Calculated properties

* hexagonal GdMgIn (space group P6_3/mmc): r²SCAN cell volume per atom 25 Å^3/atom
* trigonal MnPdF6 (space group P-31c): r2SCAN+U cell volume per atom 12 Å^3/atom
* trigonal TiFeCo2Al2 (space group P-3m1): GGA-PBE cell volume per atom 12 Å^3/atom
* monoclinic ZrWI7 (space group Cm): r2SCAN+rVV10 cell volume per atom 39 Å^3/atom
* AcPuO4 (space group R-3m): r²SCAN cell volume per atom 15 Å^3/atom
* cubic KTl2ScF6 (space group Fm-3m): HSE cell volume per atom 19 Å^3/atom
* hexagonal BaPb3 (space group P6_3/mmc): r2SCAN+rVV10 cell volume per atom 34 Å^3/atom
* NiSe (space group Pca21): r²SCAN cell volume per atom 20 Å^3/atom; vs observed: NiSe (P63/mmc): volume = 15.51 Å³/atom (diffraction)
* RbAuS2 (space group P4/mbm): r2SCAN+rVV10 cell volume per atom 26 Å^3/atom
* trigonal HgSb2O6 (space group P-31m): HSE cell volume per atom 13 Å^3/atom
* cubic EuCrN3 (space group Pm-3m): GGA-PBE cell volume per atom 11 Å^3/atom
* orthorhombic La3Sn4 (space group Cmcm): r²SCAN cell volume per atom 31 Å^3/atom